Formula & Space group & System & Theory & Remark & Result & measured \\
\hline
LiIrGa2 & Fm-3m & Si substituting for Ga, 1 in 16 & PBEsol & - & a 6.009 Å; mean distance between the dopant and its 8 nearest neighbours 2.538 Å; relative change in volume per atom -0.409 % & - \\
intermetallic AuBi & - & (10$\bar{1}$0)-oriented slab, ~12 Å thick, outermost Bi replaced by Sb & LDA & - & work function Φ 4.59 eV & - \\
strontium ruthenium carbide Sr$_{3}$RuC$_{4}$ & C2/m, monoclinic & - & TM & - & mean density of states in a window of roughly ±0.2 eV centred on E$_{F}$ 0.150 states/eV per atom & - \\
intermetallic MgNi$_{2}$In & P4/mmm, tetragonal & lithium substituting for magnesium, 1 out of 8 & PBEsol & - & mean density of states in a window of roughly ±0.4 eV centred on E$_{F}$ 0.522 states/eV per atom & - \\
scandium nickel phosphide Sc$_{3}$Ni$_{7}$P$_{4}$ & C2/m, monoclinic & neutral scandium vacancy (16-fold site), 28-atom simulation cell, with respect to the elemental phases & r2SCAN & - & energy of formation 4.00 eV & - \\
cesium potassium carbide CsKC$_{2}$ & Pnma, orthorhombic & - & HSE06 & - & computed energy band gap 4.78 eV & - \\
strontium scandium silver telluride SrScAgTe$_{3}$ & Cmcm, orthorhombic & - & HSE06 & - & computed energy band gap 1.14 eV & - \\
BaGe7P12 & R-3 & Te substituting for P (site 1 of 2), 1 in 24 & HSE06 & - & computed maximum gap around the Fermi energy 1.064 eV; computed energy separation between the highest filled and lowest empty states 0.000 eV & undoped BaGe7P12 (R-3): band gap = 1.6 eV (powder, diffuse reflectance) \\
AuPS$_{2}$ & Pm, monoclinic & two-dimensional (2D) nanosheet, 1 monolayer & HSE06+D3 & - & cleaving energy 0.26 J/m^2 & - \\
cadmium mercury zinc telluride Cd$_{2}$HgZnTe$_{4}$ & P$\bar{4}$2m, tetragonal & manganese substituting for zinc, 1 out of 4 & HSE06 & - & computed maximum gap around the Fermi energy 1.207 eV; computed energy separation between the highest filled and lowest empty states 1.207 eV; total magnetic moment per cell 5 Bohr magnetons; maximum local spin moment 4.459 Bohr magnetons & - \\
copper oxide CuO & P4$_{2}$/mmc, tetragonal & phosphorus substituting for oxygen, P doping level: 25% & SCAN & - & mean density of states in a window of roughly ±0.4 eV centred on E$_{F}$ 0.304 states/eV per atom & - \\
Ti4CSb2 & - & (001) film, about 14 Å thick (on the ordered crystal's own axes) & HSE06 & - & mean density of states in a window of roughly ±0.2 eV centred on E$_{F}$ 0.532 states/eV per atom & - \\
uranium ruthenium boride URuB$_{4}$ & Cmmm, orthorhombic & (010) surface plane, film 14.0 angstroms in thickness & BEEF-vdW & - & work function Φ 3.49 eV & - \\
Ca$_{2}$BiSbO$_{6}$ & R$\bar{3}$, rhombohedral & - & PBEsol & - & ΔH$_{f}$ -2.11 eV/atom & - \\
intermetallic MoCo$_{2}$(001) surface & Cmcm, orthorhombic & film 4.1 angstroms in thickness & WC & - & mean density of states in a window of roughly ±0.2 eV centred on E$_{F}$ 1.246 states/eV per atom; spin polarisation near the Fermi level -13.11 %; maximum local spin moment 0.859 Bohr magnetons & - \\
PbSn$_{2}$S$_{2}$Se(100) surface & Cmc2$_{1}$, orthorhombic & film 11.3 angstroms in thickness & OFR2 & - & E$_{vac}$ − E$_{VBM}$ 4.42 eV & - \\
chromium palladium telluride Cr$_{2}$PdTe$_{6}$ & - & neutral chromium vacancy in a sheet, 36-atom supercell & r2SCAN & doubtful: the moment doesn't fit the electron count, so bands are partly filled on this k-mesh & total magnetic moment per cell 18.44 Bohr magnetons; maximum local spin moment 3.134 Bohr magnetons & - \\
indium aluminum oxide InAlO$_{3}$ & R3, rhombohedral & - & r2SCAN & - & computed maximum gap around the Fermi energy 3.273 eV; computed energy separation between the highest filled and lowest empty states 3.273 eV & - \\
cesium carbide CsC & P31m, trigonal & neutral cesium vacancy (site 2 of 2), 36-atom supercell & LDA & doubtful & total magnetic moment per cell 0.448 Bohr magnetons; maximum local spin moment 0.018 Bohr magnetons & - \\
magnesium lead selenide MgPb$_{2}$Se$_{3}$ & P$\bar{3}$m1, trigonal & chlorine substituting for selenium (site 3 of 4), 1 out of 18 & AM05 & doubtful: it includes the strain energy of another functional's geometry & substitutional energy -0.10 eV & - \\
yttrium boride YB$_{6}$ & Pm$\bar{3}$m, cubic & ruthenium substituting for yttrium, 1 out of 8 & PBEsol & - & substitutional energy 4.94 eV & - \\
intermetallic Nb$_{3}$Mo$_{3}$AgAl & R3, rhombohedral & neutral silver vacancy, 32-atom supercell & r2SCAN & - & mean density of states in a window of roughly ±0.4 eV centred on E$_{F}$ 0.946 states/eV per atom & - \\
intermetallic Y$_{3}$Ru$_{2}$Ni(101) surface & P4/mmm, tetragonal & film 9.6 angstroms in thickness & PET-OMat-S (machine-learned potential) & - & specific surface energy 1.55 J/m^2 & - \\
Al$_{2}$NP & Cm, monoclinic & - & r2SCAN+D4 & - & reciprocal of the direction-averaged inverse hole effective mass 0.473 m_e & - \\